DFT results

We ran GW (G0W0@HSE06) on Sb2O3 (P21/c) (under biaxial strain of -1.2% in the (010) plane) and found that its theoretical minimum direct band gap is 3.970 eV. Experiment gives unstrained Sb2O3 (Pccn) a band gap of 3.32 eV (powder, UV-Vis diffuse reflectance).

We ran PBEsol on MnRhF6 (R-3) (remark: not the ground state) and found that its crystal density is 4.642 g/cm^3, its mean nearest-neighbor separation is 1.922 Å, its lattice constant a is 4.999 Å, its c-axis length is 13.48 Å and its mean distance d_avg of the 6 nearest atoms from the Mn site is 1.915 Å.

When IrNi2Ag (R-3m) is calculated with PBEsol, the softest optical mode frequency at q = 0 (negative if unstable) is 66.92 1/cm.

We ran PET-OMAD-S+D3(BJ) (machine-learned potential) on Be2Hg2STe3 (Pmm2) (-3% biaxial strain in the (001) plane, other dimensions held) and found that its energy relative to the unstrained structure is 18.11 meV per atom and its mean in-plane stress (negative in compression) is -4.213 GPa.

When CuCoPd2As2 (P-4m2) is calculated with PBEsol, the average volume per atom is 14 Å³ per atom.

We ran r2SCAN on Ba3Sc2WO9 (P-3m1) and found that its crystal density is 6.563 g/cm^3, its mean nearest-neighbor separation is 2.151 Å, its lattice constant a is 5.823 Å, its c-axis length is 7.149 Å and its mean distance d_avg of the 6 nearest atoms from the Sc site is 2.126 Å.

When ZrRuPdSi2 (I-4m2) is calculated with HSE06 (remark: without LO-TO splitting), the highest optical phonon frequency at Γ is 532 1/cm.

We ran r2SCAN on Ag2InBSe4 (I-4) and found that its average volume per atom is 23 Å³ per atom.

We ran LDA on CaAsS3 (R-3) and found that its average volume per atom is 23 Å³ per atom.

We ran LDA on LiRhSe2 (R-3m) and found that its softest optical mode frequency at q = 0 (negative if unstable) is 165.6 1/cm.

When MgMoCl6 (R-3) is calculated with r2SCAN, the average DOS within approximately ±0.2 eV of the Fermi level is 0.263 states/eV per atom, the spin polarization near the Fermi level is 100 %, the Hill-averaged shear modulus G_H is 21.42 GPa, the Hill-averaged Young's modulus is 51.89 GPa, the C11 is 51.49 GPa and the C12 is 10.48 GPa.

We ran PET-OMat-S (machine-learned potential) on ZrRh2Ga (I4/mmm) and found that its enthalpy of formation is -0.9 eV/atom.

When ordered In0.6Al0.4P0.8As0.2 (Imm2) is calculated with PBEsol, the electron band mass is 0.11 mₑ.

When HgZn2Sn2Te5 (Imm2) is calculated with LDA, the average volume per atom is 26 Å³ per atom.

We ran PET-MAD-S 1.6 (machine-learned potential) on ordered Mg0.25Cd0.75Te (P-43m) and found that its average volume per atom is 35 Å³ per atom.

We ran r²SCAN+D3(BJ)-ATM on YScCu2O2Te2 (P4mm) and found that its theoretical minimum direct band gap is 1.458 eV.